Calculations on the Na2ZnHfO4 (010) surface in #12 (4.7 Å film) with DFT (r2SCAN) yield an ionization potential of 4.10 eV. Calculations on the L12 Fe3Pd (111) surface (4.2 Å film) with DFT-PBEsol yield an average nearest-neighbor distance ⟨dNN⟩ of 2.440 angstrom, an extent of the slab's atomic coordinates along the surface normal of 2.397 angstrom and a shortest interatomic distance d_min of 2.385 angstrom. Calculations on the CuPt-ordered InGaP2 (11-20) surface (8.1 Å film) with PW91 yield an ionization potential of 5.20 eV. With DFT-PBEsol, we obtain for the point defect Hf_i⁰ in ZrTa2HfN2 in #99 (24-atom cell) a DOS within ~0.4 eV of EF of 0.610 states/eV per atom. Calculations on the Mg2Zn4S3Te3 (010) surface in #8 (18.5 Å film) with DFT (r2SCAN) yield an electron affinity χ of 3.67 eV. With DFT-PBE, we obtain for GaP in #166 an average volume per atom of 21.0 Å^3/atom. In the lab, GaP (F-43m) shows a volume of 20.24 Å³/atom (diffraction). Calculations on the MnP-type CoAs (010) surface (5.2 Å film) with DFT-PBE yield a workfunction of 4.79 eV. With MACE-MPA-0 (machine-learned potential), we obtain for CeCu2SiGe in #107 a heat of formation of -0.54 eV per atom. Calculations on the (010) surface of SnSiO4 in Cmmm (13.0 Å film) with DFT-PBE yield an ionization potential of 7.26 eV. Calculations on the point defect Vac_N⁰ (next to 3 Si) in Ge3Si3N8 in #174 (28-atom cell) with RPBE yield a largest local spin magnetic moment μ_spin of 0.049 μ_B. With WC, we obtain for the (11-20) surface of MgHgSeTe in R3m (8.9 Å film) an ionization potential of 5.51 eV. With PBE0@PBE, we obtain for the Ta2O5 (010) surface in #65 (13.0 Å film) an ionization potential of 7.21 eV. With hybrid DFT (HSE06), we obtain for the (100) surface of alpha-RbAlF4 in P4/mbm (10.4 Å film) an ionization potential of 9.06 eV. Calculations on the (100) surface of alpha-PbO2-type GeO2 in Pbcn (4.3 Å film) with PBE+D3(BJ) yield an ionization potential of 7.94 eV. With DFT-PBE, we obtain for Si substituting for Sb in half-Heusler ScNiSb in F-43m (1 in 8) a substitution energy of 0.71 eV. Calculations on a two-dimensional (2D) nanosheet of 1T-SnSe2 in #164 (5 layers) with PBEsol+D3(BJ) yield an electron affinity χ of 5.38 eV. Measurements on SnSe2 (P-3m1) find an electron affinity of 5.18 eV (n-type).